{"compound": "nickeline (AsNi)", "system": "(112̄0) slab, film thickness 7.3 Å", "method": "SevenNet-0 (machine-learned potential)", "surface formation energy [J/m^2]": 0.7}
{"compound": "CoFe₅MnNi", "space_group": "P4/mmm", "method": "PBE", "DOS within ~0.4 eV of EF [states/eV per atom]": 1.110, "spin polarisation near the Fermi level [%]": -10.21, "largest single-site spin moment (m_max) [μB]": 2.641}
{"compound": "SeTi", "space_group": "P6₃/mmc", "system": "(101̄0) slab, film thickness 8.7 Å", "method": "PBEsol", "mean nearest-neighbour distance [Å]": 2.484, "z_max − z_min of the slab's atomic positions [Å]": 7.794, "shortest interatomic distance [Å]": 2.417}
{"compound": "α-GeSe", "space_group": "Pnma", "system": "sheet, 1 layer", "method": "rVV10", "directional harmonic mean hole mass ⟨1/mh*⟩⁻¹ [m₀]": 0.267}
{"compound": "ZB AsGa", "system": "(110) slab, film thickness 4.0 Å", "method": "revTPSS", "calculated band gap [eV]": 1.6, "expt.": "bulk AsGa (F-43m): band gap = 1.42 eV (300 K)"}
{"compound": "C₃Si₅", "system": "2D sheet", "method": "CHGNet 0.3.0 (machine-learned potential)", "remark": "doubtful: the cell and its end members may not have kept one structure", "mixing enthalpy ΔH_mix referenced to the corresponding pure C and Si sheets [meV atom⁻¹]": 414.9}
{"compound": "CuMgO₃", "space_group": "R3̄", "system": "neutral magnesium vacancy (VMg), 40-atom host supercell", "method": "LDA+U", "net spin magnetic moment per cell [μB]": 6, "largest single-site spin moment (m_max) [μB]": 0.763}
{"compound": "CSi7", "space_group": "R3m", "system": "(11-20) surface, 3.7 Å film", "method": "LDA", "electron affinity (EA) [eV]": 4.6}
{"compound": "NbTe₂", "system": "2D sheet", "method": "PBE", "calculated energy gap between occupied and unoccupied states [eV]": 0.000}
{"compound": "AlCu₂GaO₄", "space_group": "P3̄m1", "system": "neutral copper vacancy (VCu), biaxially strained by -1.2% in the (0001) plane, cell of 32 atoms", "method": "PBEsol", "remark": "doubtful", "net spin magnetic moment per cell [μB]": 0.443, "largest single-site spin moment (m_max) [μB]": 0.100}
{"compound": "Ge₂SiSn", "space_group": "P3m1", "method": "PBE", "unit-cell edge length a [Å]": 4.155, "lattice parameter c [Å]": 6.883}
{"compound": "In₂N₅Sc₃", "space_group": "R3̄m", "system": "carbon substitutional on nitrogen (CN) (site 1 of 3), 20% C-doped", "method": "PBEsol", "unit-cell edge length a [Å]": 3.238, "lattice parameter c [Å]": 39.68, "average nearest-neighbor distance at the 6-coordinate dopant site [Å]": 2.343, "volume change per atom [%]": 2.248}
{"compound": "KO₂Sc", "space_group": "R3̄m", "system": "(112̄0) slab, film thickness 9.6 Å", "method": "PBEsol", "surface formation energy [J/m^2]": 1.0}
{"compound": "GeSiTaTi", "space_group": "Pmmn", "method": "r2SCAN", "DOS within ~0.2 eV of EF [states/eV per atom]": 0.423}
{"compound": "TaW₂", "space_group": "Fmmm", "system": "(010) slab, film thickness 11.5 Å", "method": "PET-OMat-S (machine-learned potential)", "surface formation energy [J/m^2]": 2.9}
{"compound": "Al₂CoCu", "space_group": "P4/mmm", "system": "(110) slab, film thickness 6.1 Å", "method": "PBE", "work function φ [eV]": 4.7}
{"compound": "Cs2PbGeI2Br4", "space_group": "I4/mmm", "method": "PET-OMat-S (machine-learned potential)", "remark": "doubtful: the cell and its end members may not have kept one structure", "mixing energy relative to Cs₂PbGeI₆ and Cs₂PbGeBr₆ in the Fm3̄m structure [meV atom⁻¹]": 5.700}
{"compound": "tetragonal Si₂W", "space_group": "I4/mmm", "system": "-3.6% biaxial strain in the (001) plane", "method": "PBE", "DOS within ~0.4 eV of EF [states/eV per atom]": 0.174}
{"compound": "CTa₂", "space_group": "P3̄1m", "method": "MACE-MPA-0 (machine-learned potential)", "second-order elastic constant C44 [GPa]": 117.6}
{"compound": "BiSbSeTe2", "system": "neutral Te-on-Sb antisite in a sheet, 20-atom cell", "method": "PBEsol", "calculated max. energy gap near EF [eV]": 0.226, "calculated energy gap between occupied and unoccupied states [eV]": 0.000}
{"compound": "SrTe₂", "space_group": "Pa3̄", "system": "(001) slab, film thickness 15.9 Å", "method": "PBE", "VBM depth below vacuum [eV]": 5.0}
{"compound": "B2 CsI", "system": "(110) slab, film thickness 6.6 Å", "method": "HSE06@PBE", "calculated band gap [eV]": 4.3, "expt.": "bulk CsI (Pm-3m): band gap = 6.37 eV"}
{"compound": "Ge₇Sn", "space_group": "P3m1", "system": "indium substitutional on tin (InSn), site fraction 1/4", "method": "PBEsol", "calculated energy gap between occupied and unoccupied states [eV]": 0.000}
{"compound": "AsIn₂Sb", "space_group": "P4̄m2", "system": "neutral antimony vacancy (VSb), biaxially strained by +2% in the (001) plane, cell of 32 atoms", "method": "HSEsol", "net spin magnetic moment per cell [μB]": 1, "largest single-site spin moment (m_max) [μB]": 0.035}
{"compound": "BiS₃Sb", "space_group": "Cm", "system": "2D sheet, 1-layer slab", "method": "LDA", "calculated smallest valence-to-conduction band gap at the same k-point [eV]": 1.299}
{"compound": "C11b MoSi₂", "method": "PBE", "average volume per atom [Å³ per atom]": 14, "expt.": "volume = 13.42 Å³/atom (diffraction)"}
{"compound": "InGaS3", "space_group": "R3c", "method": "PBE", "remark": "doubtful: it includes the strain energy of another functional's geometry", "formation enthalpy [eV atom⁻¹]": -0.5}
{"compound": "EuO", "space_group": "Fm3̄m", "system": "(110) slab, film thickness 8.8 Å", "method": "PBEsol", "surface formation energy [J/m^2]": 1.2}
{"compound": "N₆Sc₅Y", "space_group": "C2/m", "system": "(100) slab, film thickness 13.8 Å", "method": "r2SCAN", "electron affinity (EA) [eV]": 3.6}
{"compound": "spinel N₄Sn₃", "space_group": "Fd3̄m", "system": "neutral tin vacancy (VSn) (6-fold site), 28-atom host supercell", "method": "HSE06", "calculated energy gap between occupied and unoccupied states [eV]": 0.000, "net spin magnetic moment per cell [μB]": 4, "largest single-site spin moment (m_max) [μB]": 0.566}
{"compound": "antifluorite Li₂S", "system": "(111) slab, film thickness 9.9 Å", "method": "TPSS", "calculated band gap [eV]": 3.8}
{"compound": "thortveitite-type Cu₂O₇P₂", "method": "MACE-MPA-0 (machine-learned potential)", "formation enthalpy [eV atom⁻¹]": -1.7}